Cs2LiSb [F-43m, no. 216] / HSE06 / calculated bandgap: 1.5 eV
Li2SrPbAs2 [P-3m1, no. 164], using the Li2SrPbSb2 cell parameters / HSE06 / calculated bandgap: 0.7 eV
MgZn4S3Te2 [Imm2, no. 44], +1% [100] uniaxial strain / BLYP / calculated bandgap: 1.1 eV
ordered Mg0.75Zn0.25O [Pm-3m, no. 221], (001) in-plane biaxial strain of -1% / PBEsol / calculated bandgap: 2.2 eV
BaAlGaSe4 [Ama2, no. 40], ε = +3% along [001], all other strain components zero / DD-RSH-CAM / calculated bandgap: 4.0 eV
Ba3Sc2ZrO9 [P-3m1, no. 164], (11-20) in-plane biaxial strain of +3% / HSE06 / calculated bandgap: 0.0 eV
PdCu7 [Fm-3m, no. 225] / HSE06 / calculated bandgap: 0.0 eV
TaW2B6 [R-3m, no. 166] / HSE06 / calculated bandgap: 0.0 eV
Hf3MoIr2 [Cmmm, no. 65] / mBEEF / calculated bandgap: 0.0 eV
InSe [F-43m, no. 216] / HSE06+D3(BJ) / calculated bandgap: 0.0 eV [experiment: InSe (phase not stated): band gap = 1.26 eV]
CdCN2 [R-3m, no. 166], (11-20) in-plane biaxial strain of +1.5% / HSE06 / calculated bandgap: 3.5 eV
Mn2FeAl3 [P4/mmm, no. 123], shear strain of +2.25% between the [001] and [110] directions / optB86b-vdW / calculated bandgap: 0.0 eV
Ti2VC3 [P4/mmm, no. 123] / HSE06 / calculated bandgap: 0.0 eV
Ca4AgZn [P4/mmm] / MS2 / calculated bandgap: 0.0 eV
MnFe2Ni [I4/mmm, no. 139], (001) in-plane biaxial strain of -1% / PBEsol+DMFT / calculated bandgap: 0.0 eV
Ti3Co2Cu [P4/mmm, no. 123], (001) in-plane biaxial strain of -3% / r2SCAN / calculated bandgap: 0.0 eV
GaAlB2Sb4 [Pmm2, no. 25], (001) plane strained biaxially by +3%, remaining dimensions unchanged / PBEsol / calculated bandgap: 0.0 eV
La2AgCd3 [P-6m2] / HISS+SOC / calculated bandgap: 0.0 eV
Na2LaTlI6 [R3, no. 146], 1 GPa / DD-RSH-CAM / calculated bandgap: 4.5 eV
InF [P4/nmm, no. 129] / r²SCAN+rVV10+SOC / calculated bandgap: 1.4 eV
BaSrAsI [R3m, no. 160], (11-20) plane strained biaxially by +1.6%, remaining dimensions unchanged / DD-RSH-CAM / calculated bandgap: 2.6 eV
Ru3Cu2Ag [P3m1, no. 156], using the Ru3Ir2Ag cell parameters / PBEsol / calculated bandgap: 0.0 eV
Hf3TiN4 [Pmm2] / HSE06 / calculated bandgap: 0.0 eV
ZnMoO4 [P2/c, no. 13] / HSE06 / calculated bandgap: 3.5 eV [experiment: band gap = 3.17 eV (powder, diffuse reflectance)]
defect chalcopyrite ZnGa2Te4 [I-4] / revPBE0 / calculated bandgap: 2.6 eV [experiment: band gap = 1.35 eV (defect chalcopyrite, 298 K, structure assignment uncertain)]
KCaI2Br [P1, no. 1], (001) in-plane biaxial strain of +2% / evGW0@r²SCAN / calculated bandgap: 6.5 eV
Na2InYIBr5 [P1, no. 1] / MS2 / calculated bandgap: 3.3 eV
Cs2Ag2ZnHgSe4 [C222, no. 21] / HSE06 / calculated bandgap: 1.2 eV
HfTa4 [C2/m] / r2SCAN / calculated bandgap: 0.0 eV
AlNbO4 [C2/c] / HSE06 / calculated bandgap: 4.5 eV
ZrTeHBr [R3m] / DD-RSH-CAM+SOC / calculated bandgap: 1.9 eV
NaRhSe2 [P-3m1] / rSCAN / calculated bandgap: 0.9 eV